1. Ga2Sc3YN6 (space group #10): rVV10 hole conductivity effective mass (directional harmonic mean) 0.279 m_0
2. titanite-type CaGe2O5 (space group C2/c), -1% uniaxial strain along [010]: rigid-ion Morse (force field) V/N 11.8 A^3/atom; vs expt.: unstrained CaGe2O5 (P1): volume = 11.28 Å³/atom (diffraction)
3. Rb4HCl2Br (space group P2/m), +1% uniaxial strain along [100], other dimensions held: DFT-HSE06 computed energy band gap 4.40 eV
4. RuW4NbC6 (space group #187): DFT-r2SCAN V/N 10.5 A^3/atom
5. LaRbSe2 (space group #166): GW (G₀W₀@PBEsol) computed energy band gap 3.44 eV
6. SiGe7 (space group R3): PET-OMat-S (machine-learned potential) heat of formation 0.13 eV/atom
7. PbCdS2 (space group #160): DD-r2SCANH computed energy band gap 2.08 eV
8. VNa2KO4 (space group #121), at 2.5 GPa: HSE06+BSE electron–hole binding energy of the lowest direct excitonic state 2.681 eV, energy of the first bright exciton 3.198 eV, n_BSE(589 nm) 1.841
9. BiLaCs2S4 (space group #10): r2SCAN+D4 computed smallest direct gap 2.534 eV
10. La3YSc4S12 (space group Pm): vdW-DF2 (remark: doubtful: it includes the strain energy of another functional's geometry) heat of formation -2.37 eV/atom
11. Sn5S2Se2Te (space group R3m): DFT-PBEsol density 6.007 g/cc, mean NN distance 2.939 Å, lattice constant a 4.200 Å, unit cell dimension c 51.20 Å, average nearest-neighbor distance at the 6-coordinate Sn site 2.967 Å
12. NbCoPdSi2 (space group I-4m2): PET-OMat-S (machine-learned potential) heat of formation -0.46 eV/atom